Compound; Space group; System; Functional; Mean atomic volume [A^3/atom]; measured
half-Heusler ScAuSn; -; under an applied pressure of 2 GPa; AM05; 21.6; ScAuSn (F-43m) at ambient pressure: volume = 22.04 Å³/atom (diffraction)
Be3HgTe4; P-43m; -; DFT (r2SCAN); 25.6; -
orthorhombic ZnGeN2; No. 33; +1.5% equibiaxial strain in (001); SOGGA11; 11.6; unstrained ZnGeN2 (Pna21): volume = 11.40 Å³/atom (diffraction)
Hf2MoPt; Fm-3m; -; hybrid DFT (HSE06); 17.8; -
Al1 C2 Se1 Ti4; No. 187; -; SevenNet-l3i5 (machine-learned potential); 13.9; -
Au2 In1 Pd1 Sb1; No. 156; -; r2SCAN+SOC; 21.6; -
Al1 B2 P3; No. 156; uniaxial strain ε = +0.75% along [0001]; DFT (r2SCAN); 14.5; -
Ca2Mg2SnGe; Imma; -; MACE-MPA-0 (machine-learned potential); 25.6; -